CoCu2In2 in P3m1 (8 GPa) was studied in MVS (remark: doubtful), where its highest spin moment of any atom equals 1.280 Bohr magnetons.
Within r²SCAN-L, VGaFe2 in P4/mmm (on the lattice of VGaRu2) (remark: doubtful) is found to have a highest spin moment of any atom of 2.110 Bohr magnetons.
rubidium hexafluoroiridate(V) (RbIrF6) in R-3m was studied in HSE06, where its highest spin moment of any atom equals 1.126 Bohr magnetons.
Within HSE06, Ba2IrNiO6 in Fm-3m (ε_biax = +2% in the (001) plane) is found to have a highest spin moment of any atom of 1.790 Bohr magnetons.
Li2MoOF5 in Cm was studied in r2SCAN, where its highest spin moment of any atom equals 0.537 Bohr magnetons.
Zn5NiO6 in C2/m (shear strain of +3% between the [100] and [010] directions) was studied in r2SCAN, where its highest spin moment of any atom equals 1.659 Bohr magnetons, its E(ε) − E(0) equals 2.184 meV per atom and its tangential stress equals 2.427 GPa.
Within WC, CuV2O6 in P-1 (+1% uniaxial strain along [001], other dimensions held) is found to have a highest spin moment of any atom of 0.552 Bohr magnetons. As measured, CuV2O6 (P-1) has an ordered moment of 0.72 μB (for Cu, assuming one of two possible magnetic structures, extrapolated to 0 K, by neutron diffraction, on a powder).
Within HSE12s, Sr3FeCu2O6 in C2/m is found to have a highest spin moment of any atom of 3.639 Bohr magnetons.
EuOH in R-3m (-4.5% biaxial strain in the (0001) plane) was studied in PBEsol, where its highest spin moment of any atom equals 6.031 Bohr magnetons, its E(ε) − E(0) equals 43.05 meV per atom and its average of the two in-plane principal stresses (tension taken as positive) equals -12.39 GPa.
Within r²SCAN+SOC, NdHI2 in P63/mmc (shear strain of +2.25% between the [11-20] and [0001] directions) (remark: doubtful: the cells may be in different spin or electronic states, so their differences needn't come from the stated change) is found to have a highest spin moment of any atom of 2.756 Bohr magnetons and a largest magnitude of the atomic orbital moment μL of 0.611 Bohr magnetons.
Within HSE06, CdMn4Se4Te in Cm (remark: not the ground state) is found to have a highest spin moment of any atom of 4.566 Bohr magnetons.
Ba2LaRuO6 in P-1 ((100) plane strained biaxially by +1%, remaining dimensions unchanged) was studied in TASK (remark: not the ground state), where its highest spin moment of any atom equals 2.183 Bohr magnetons. As measured, unstrained Ba2LaRuO6 (P-1) has an ordered moment of 1.96 μB (powder, for Ru, neutron diffraction).
Within SCAN, K2NaCuF6 in Fm-3m is found to have a highest spin moment of any atom of 1.214 Bohr magnetons.
Ca2LaRuO6 in P-1 (constrained to the Ba2LaRuO6 lattice) was studied in MS-B86bl, where its highest spin moment of any atom equals 2.093 Bohr magnetons.
Ag2CoSnS4 in I-42m was studied in HISS, where its highest spin moment of any atom equals 2.646 Bohr magnetons.
Within PBEsol, MgMn3SeTe3 in C2 is found to have a highest spin moment of any atom of 4.147 Bohr magnetons.